Within r2SCAN, TiTaNbAl5 (P4/mmm) is found to have an atomic volume of 16 Å^3/atom.

Within LDA, ScGa3N4 (Cm) is found to have an atomic volume of 12 Å^3/atom.

Within PBEsol, cubic gallium antimonide ((001) in-plane biaxial strain of -1.2%) is found to have an atomic volume of 28 Å^3/atom.

face-centered cubic strontium was studied in SevenNet-l3i5 (machine-learned potential), where its atomic volume equals 55 Å^3/atom. As measured, it has a volume of 56.32 Å³/atom (diffraction).

Within PBEsol, Hf2VN3 (P-3m1) (remark: doubtful) is found to have an atomic volume of 10 Å^3/atom.

Within EAM (force field), L11 PtCu (+3% uniaxial deformation along [0001]) is found to have an atomic volume of 13 Å^3/atom.

calcite-type magnesium carbonate ((10-10) in-plane biaxial strain of +0.8%) was studied in LDA, where its atomic volume equals 9 Å^3/atom. Experiment gives unstrained MgCO3 (R-3c) a volume of 9.29 Å³/atom (diffraction).

Within MACE-MPA-0 (machine-learned potential), zinc blende cadmium telluride (F-43m) ((001) in-plane biaxial strain of +2.4%) is found to have an atomic volume of 37 Å^3/atom. Experimentally, unstrained CdTe (F-43m) has a volume of 34.01 Å³/atom (diffraction).

Within MACE-MPA-0 (machine-learned potential), shandite-type Ni3Sn2S2 (under an applied pressure of 2.5 GPa) is found to have an atomic volume of 16 Å^3/atom. Experimentally, Ni3Sn2S2 (R-3m) at ambient pressure has a volume of 16.19 Å³/atom (diffraction).

Within PBE, NaCl-type lanthanum monoselenide ((001) in-plane biaxial strain of +0.5%) is found to have an atomic volume of 29 Å^3/atom. As measured, unstrained LaSe (Fm-3m) has a volume of 27.82 Å³/atom (diffraction).

L12 Pt3Ag (Pm-3m) was studied in r2SCAN, where its atomic volume equals 16 Å^3/atom. In the lab, it shows a volume of 14.83 Å³/atom (diffraction).

zirconium germanate (I41/a) was studied in LDA, where its atomic volume equals 10 Å^3/atom. As measured, ZrGeO4 (I41/a) has a volume of 10.41 Å³/atom (diffraction).